Formula & Space group & Case & Functional & Remark & Result & lab value \\
\hline
lithium manganese iron oxide Li2MnFeO4 & I-4m2 & - & GGA-PBEsol & - & magnetic moment per atom 1.00 μB/atom & - \\
barium zirconium titanium oxide Ba3ZrTi2O9 & Amm2 & biaxial ε∥ = +1%, (100) plane & PET-MAD-S 1.6+D3(BJ) (machine-learned potential) & - & atomic volume 13.8 Å3/atom & - \\
GaAl7As4Sb4 & Cm & biaxial ε∥ = +1.5%, (100) plane & GGA-PBEsol & - & unit-cell parameter a 28.23 angstrom; b 4.242 angstrom; c lattice constant 7.331 angstrom; density ρ 4.093 g/cm3; average nearest-neighbor distance 2.536 angstrom; shortest center-to-vertex distance in the As coordination polyhedron 2.480 angstrom & - \\
magnesium cadmium zinc sulfide MgCd2ZnS4 & P3m1 & - & HSE06@PBE & - & calculated E_gap 2.45 eV & - \\
PCl3 & R-3 & external pressure of 1 GPa & rev-vdW-DF2 & - & mh* (harmonic average over directions) 1.685 m₀ & - \\
Nb-Ag-Sn compound NbAg5Sn2 & Pmm2 & - & vdW-DF-C09 & - & calculated E_gap 0.00 eV & - \\
β-Si3N4 & - & biaxial ε∥ = -2%, (10-10) plane & GGA-PBEsol & - & atomic volume 10.2 Å3/atom & unstrained Si3N4 (P63/m): volume = 10.40 Å³/atom (295 K, diffraction) \\
SnSi7 & P-43m & +1% biaxial strain in the (001) plane, other dimensions held & AM05 & - & lowest q = 0 optical phonon frequency ν_opt (minus sign if imaginary) 94.27 cm^-1 & - \\
scandium lanthanum aluminum oxide ScLa2AlO6 & R3 & - & SevenNet-l3i5 (machine-learned potential) & - & arithmetic mean of the Voigt and Reuss shear moduli 47.48 GPa; Hill-averaged Young's modulus 124.8 GPa; c11 229.9 GPa; c12 94.45 GPa; c13 51.58 GPa; c33 173.0 GPa & - \\
hafnium vanadium selenide HfVSe4 & P2/m & biaxial ε∥ = -1.5%, (100) plane & PBE+D3(BJ) & - & unit-cell parameter a 5.983 angstrom; b 3.480 angstrom; c lattice constant 6.048 angstrom; density ρ 7.192 g/cm3; average nearest-neighbor distance 2.540 angstrom; shortest center-to-vertex distance in the Hf coordination polyhedron 2.621 angstrom & - \\
barium calcium palladium arsenide BaCaPd4As4 & I4/mmm & - & MS2 & doubtful: it includes the strain energy of another functional's geometry & formation energy per atom -0.73 eV/atom & - \\
ZnGe2SnO5 & P3m1 & - & rVV10 & without LO-TO splitting & top zone-centre optical mode 535 cm^-1 & - \\
RbNaCuBr4 & I-4m2 & - & r²SCAN & - & largest atomic spin magnetic moment 0.495 Bohr magnetons & - \\
barium palladium phosphide BaPd2P2 & I4/mmm & initial space group C2/m & MACE-MPA-0 (machine-learned potential) & - & relative energy E_rel (reference: P4/mmm structure) 43.76 meV atom⁻¹ & - \\
C14 ZrAl2 & P63/mmc & at 4.5 GPa & GGA-PBE & - & atomic volume 17.1 Å3/atom & - \\
Ti-Nb compound TiNb & R-3m & - & GGA-PBE & - & atomic volume 18.0 Å3/atom & - \\